Calculated properties

- Ba3Mg4La (space group #123): r²SCAN cell length a 4.231 Å, c-axis length 17.34 Å, mass per unit volume 3.467 g/cm3, ⟨dNN⟩ 3.650 Å
- TaWO5 (space group #15): r²SCAN cell length a 8.376 Å, unit-cell parameter b 6.363 Å, c-axis length 6.947 Å, mass per unit volume 8.733 g/cm3, ⟨dNN⟩ 1.922 Å, β (conventional cell) 114.0 degrees
- Cr4AuGeC2 (space group #187): GGA-PBEsol cell length a 2.877 Å, c-axis length 12.43 Å, mass per unit volume 9.345 g/cm3, ⟨dNN⟩ 2.124 Å
- Fe6AlSnC2 (space group #139): r²SCAN cell length a 5.438 Å, c-axis length 7.686 Å, mass per unit volume 7.375 g/cm3, ⟨dNN⟩ 2.081 Å
- W3CrB4 (space group Imm2), +1.5% uniaxial strain along [100]: r²SCAN cell length a 3.123 Å, unit-cell parameter b 3.078 Å, c-axis length 16.57 Å, mass per unit volume 13.49 g/cm3, ⟨dNN⟩ 2.074 Å, shortest center-to-vertex distance in the W coordination polyhedron 2.292 Å
- Ga3BN2P2 (space group #156), at 6 gigapascals: r²SCAN cell length a 3.340 Å, c-axis length 11.22 Å, mass per unit volume 4.749 g/cm3, ⟨dNN⟩ 1.962 Å, shortest center-to-vertex distance in the B coordination polyhedron 1.908 Å, largest B–ligand distance in the first coordination shell 1.983 Å
- MnFeGe (space group P63/mmc), at 9 GPa: GGA-PBEsol cell length a 3.996 Å, c-axis length 4.874 Å, mass per unit volume 9.037 g/cm3, ⟨dNN⟩ 2.350 Å, shortest center-to-vertex distance in the Fe coordination polyhedron 2.307 Å, largest Fe–ligand distance in the first coordination shell 2.609 Å; vs measured: MnFeGe (NiAs type, P63/mmc) at ambient pressure: a = 4.1 Å
- K2S3 (potassium trisulfide) (space group #36): GGA-PBEsol cell length a 7.168 Å, unit-cell parameter b 10.01 Å, c-axis length 7.294 Å, mass per unit volume 2.213 g/cm3, ⟨dNN⟩ 2.505 Å, shortest center-to-vertex distance in the K coordination polyhedron 3.081 Å; vs measured: a = 7.309, b = 9.914, c = 7.473 Å (diffraction, on the paper's own axes), density 2.14 g/cm³
- MgPbSnTe3 (space group #156), -3% [0001] uniaxial strain: HSE cell length a 4.482 Å, c-axis length 10.57 Å, mass per unit volume 6.619 g/cm3, ⟨dNN⟩ 3.088 Å, shortest center-to-vertex distance in the Pb coordination polyhedron 3.203 Å, largest Pb–ligand distance in the first coordination shell 3.250 Å
- Sc4Co2PdZn (space group #166), ↑↓↑↓ spin stacking of (0001) planes: GGA-PBEsol cell length a 4.493 Å, c-axis length 22.10 Å, mass per unit volume 6.053 g/cm3, ⟨dNN⟩ 2.750 Å
- C3H3BrN2O3 (space group P21/m), at 4 GPa: HSE06+D3 cell length a 6.282 Å, unit-cell parameter b 5.804 Å, c-axis length 6.835 Å, mass per unit volume 2.700 g/cm3, ⟨dNN⟩ 1.266 Å, shortest center-to-vertex distance in the Br coordination polyhedron 1.822 Å
- Rh3Co13 (space group #35), -1% equibiaxial strain in (010): GGA-PBEsol cell length a 5.010 Å, unit-cell parameter b 8.108 Å, c-axis length 8.587 Å, mass per unit volume 10.23 g/cm3, ⟨dNN⟩ 2.428 Å, shortest center-to-vertex distance in the Rh coordination polyhedron 2.476 Å
- PbSn4Se5 (space group #12), +2.4% equibiaxial strain in (001): r²SCAN cell length a 14.53 Å, unit-cell parameter b 4.381 Å, c-axis length 10.31 Å, mass per unit volume 6.259 g/cm3, ⟨dNN⟩ 3.008 Å, shortest center-to-vertex distance in the Pb coordination polyhedron 3.070 Å
- ZnHfN2 (space group #141): r²SCAN cell length a 4.342 Å, c-axis length 9.574 Å, mass per unit volume 10.01 g/cm3, ⟨dNN⟩ 2.179 Å
- Ca3Mn2N4 (space group #12), FM state: GGA-PBEsol cell length a 10.88 Å, unit-cell parameter b 3.290 Å, mass per unit volume 4.111 g/cm3, ⟨dNN⟩ 1.993 Å, β (conventional cell) 128.1 degrees
- KCN5O2 (space group Cc), -0.5% biaxial strain in the (001) plane: HSE cell length a 11.51 Å, unit-cell parameter b 5.185 Å, c-axis length 8.838 Å, mass per unit volume 1.934 g/cm3, ⟨dNN⟩ 1.455 Å, shortest center-to-vertex distance in the C coordination polyhedron 1.326 Å
- SeO2 (selenium dioxide) (space group #26), at 2 gigapascals: HSE06+D3 cell length a 5.021 Å, unit-cell parameter b 4.432 Å, c-axis length 7.370 Å, mass per unit volume 4.494 g/cm3, ⟨dNN⟩ 1.677 Å, shortest center-to-vertex distance in the O coordination polyhedron 1.620 Å; vs measured: SeO2 (downeyite, P42/mbc) at ambient pressure: density 4.161 g/cm³ (X-ray)
- Cs2AgAuTe2 (space group #187): GGA-PBEsol cell length a 4.729 Å, c-axis length 11.08 Å, mass per unit volume 6.392 g/cm3, ⟨dNN⟩ 3.116 Å
- SnGeCSi5 (space group P222): r²SCAN cell length a 5.266 Å, unit-cell parameter b 5.355 Å, c-axis length 5.383 Å, mass per unit volume 3.761 g/cm3, ⟨dNN⟩ 2.175 Å, shortest center-to-vertex distance in the Si coordination polyhedron 2.027 Å
- NiAuAgIn2 (space group #156), -2% [11-20] uniaxial strain: r²SCAN cell length a 4.495 Å, c-axis length 5.537 Å, mass per unit volume 10.36 g/cm3, ⟨dNN⟩ 2.684 Å, shortest center-to-vertex distance in the Ni coordination polyhedron 2.609 Å, largest Ni–ligand distance in the first coordination shell 3.210 Å
- Ti5Ga2C3 (space group #166): GGA-PBEsol cell length a 3.053 Å, c-axis length 47.14 Å, mass per unit volume 5.432 g/cm3, ⟨dNN⟩ 2.231 Å
- ZrTa2Al4 (space group #139): r²SCAN cell length a 6.719 Å, c-axis length 5.400 Å, mass per unit volume 7.644 g/cm3, ⟨dNN⟩ 2.683 Å
- MgCrFe2B4 (space group Pmmm): GGA-PBEsol cell length a 2.848 Å, unit-cell parameter b 2.913 Å, c-axis length 8.555 Å, mass per unit volume 5.410 g/cm3, ⟨dNN⟩ 1.961 Å
- AlBNP (space group C2/m), at 15 GPa: r2SCAN+rVV10 cell length a 11.66 Å, unit-cell parameter b 3.161 Å, c-axis length 5.525 Å, mass per unit volume 3.019 g/cm3, ⟨dNN⟩ 1.640 Å, shortest center-to-vertex distance in the Al coordination polyhedron 1.839 Å
- Mn2O3 (space group Ia-3): r²SCAN cell length a 9.419 Å, mass per unit volume 5.020 g/cm3, ⟨dNN⟩ 1.921 Å; vs measured: a = 9.4 Å (bixbyite), density 4.81 g/cm³ (cubic)
- HfSi3C4 (space group Amm2), Amm2 order: HSE cell length a 3.183 Å, unit-cell parameter b 6.454 Å, c-axis length 9.072 Å, mass per unit volume 5.538 g/cm3, ⟨dNN⟩ 1.916 Å
- HfZrAg (space group P4/nmm): r²SCAN cell length a 3.227 Å, c-axis length 11.99 Å, mass per unit volume 10.04 g/cm3, ⟨dNN⟩ 2.997 Å, minimum distance from Ag to any other atom 2.969 Å
- Nb2Re2S7Te (space group #6), +0.5% [010] uniaxial strain: HSE06+D3 cell length a 5.521 Å, unit-cell parameter b 3.219 Å, c-axis length 12.88 Å, mass per unit volume 6.601 g/cm3, ⟨dNN⟩ 2.407 Å, shortest center-to-vertex distance in the Re coordination polyhedron 2.372 Å
- Pb5S2SeTe2 (space group #107), at 6 gigapascals: HSE cell length a 4.273 Å, c-axis length 30.17 Å, mass per unit volume 8.649 g/cm3, ⟨dNN⟩ 2.936 Å, shortest center-to-vertex distance in the Pb coordination polyhedron 2.866 Å, largest Pb–ligand distance in the first coordination shell 3.160 Å
- Li3N (lithium nitride) (space group #191), +2.4% equibiaxial strain in (0001): GGA-PBEsol cell length a 3.696 Å, c-axis length 3.840 Å, mass per unit volume 1.273 g/cm3, ⟨dNN⟩ 2.027 Å, shortest center-to-vertex distance in the N coordination polyhedron 1.920 Å, largest N–ligand distance in the first coordination shell 2.134 Å; vs measured: unstrained Li3N (P6/mmm): a = 3.665, c = 3.889 Å, density 1.27 g/cm³
- Mg4S2SeTe (space group #115): r²SCAN cell length a 4.206 Å, c-axis length 11.74 Å, mass per unit volume 2.943 g/cm3, ⟨dNN⟩ 2.526 Å
- Li3CeSb2 (space group #164): GGA-PBEsol cell length a 4.541 Å, c-axis length 7.231 Å, mass per unit volume 5.201 g/cm3, ⟨dNN⟩ 2.816 Å, shortest center-to-vertex distance in the Li coordination polyhedron 2.716 Å, largest Li–ligand distance in the first coordination shell 3.173 Å